Crystal, Space group, Theory, Mean atomic volume [Å³ per atom], observed
YAu3, Pmmn, PET-OMAD-S (machine-learned potential), 19.1, -
Y2GaSn2, C2/m, MACE-MPA-0 (machine-learned potential), 25.9, -
PtCu, "Pmc21, orthorhombic", r²SCAN, 13.5, -
Zr3Ni4Ge4, Immm, r²SCAN, 15.0, -
alpha-cristobalite silica, -, r²SCAN, 14.3, volume 14.27 Å³/atom (diffraction)
V3CrRu4, "Im-3m, cubic", SevenNet-l3i5 (machine-learned potential), 13.6, -
RhBiS, "P213, cubic", MACE-MPA-0+D3(BJ) (machine-learned potential), 19.4, -
KGeF2Cl, "P21/m, monoclinic", r2SCAN+D3(BJ), 21.4, -
antiperovskite Ba3SnO, Pm-3m, AM05, 32.1, volume 32.34 Å³/atom (diffraction)
Ba2CaB2Se3S3, "P1, triclinic", PET-OMAD-S (machine-learned potential), 24.9, -
Pb5MgTe3Se3, "P4/mmm, tetragonal", r²SCAN, 31.2, -
Zr3O2, "R-3c, rhombohedral", r²SCAN, 14.4, -
V5Ni, Cmmm, GGA-PBEsol, 12.4, -
RhNbO4, "I41md, tetragonal", PET-MAD-S 1.6 (machine-learned potential), 11.2, -
ZrTaC, C2/m, PET-MAD-S 1.6 (machine-learned potential), 15.3, -
Tl2CrFI3, "Immm, orthorhombic", SevenNet-l3i5 (machine-learned potential), 32.9, -
Ti5Se3S, "Cm, monoclinic", PET-OMAD-S (machine-learned potential), 17.1, -
InAg6Al, P4/mmm, MS-PBEl, 17.4, -
Ge2Bi3SbTe8, "Cm, monoclinic", rev-vdW-DF2, 32.8, -
TiIrSi, "P-62m, hexagonal", GGA-PBEsol, 14.3, -
Cu4Mg2SiGeS8, "Amm2, orthorhombic", GGA-PBEsol, 18.7, -
HfSn2S6, "C2/m, monoclinic", LDA, 21.6, -
Ir2CoPtGe4Si4, "P2/m, monoclinic", PET-OMat-S (machine-learned potential), 16.3, -
Pb4Cd2Te3Se3, "C2, monoclinic", HSE, 30.5, -
ScIn2AlGaN5, Cm, LDA, 13.0, -
SnGe3S2Te2, "Cm, monoclinic", GGA-PBEsol, 23.7, -
Nb2WMo2S10, "Cm, monoclinic", r2SCAN+D3(BJ), 18.3, -
strontium metatantalate, "P-31m, trigonal", B1WC, 14.2, SrTa2O6 (Pnma): volume 13.12 Å³/atom (diffraction)
hafnium oxide, "P42/nmc, tetragonal", SevenNet-l3i5 (machine-learned potential), 11.3, HfO2 (P21/c): volume 11.53 Å³/atom (diffraction)
Ni4AuSn, C2/m, GGA-PBEsol, 12.9, -
ScAlCl6, "R3, rhombohedral", r2SCAN+D3(BJ), 23.8, -
MgHgZnCdS4, Cm, PET-OMat-S (machine-learned potential), 23.9, -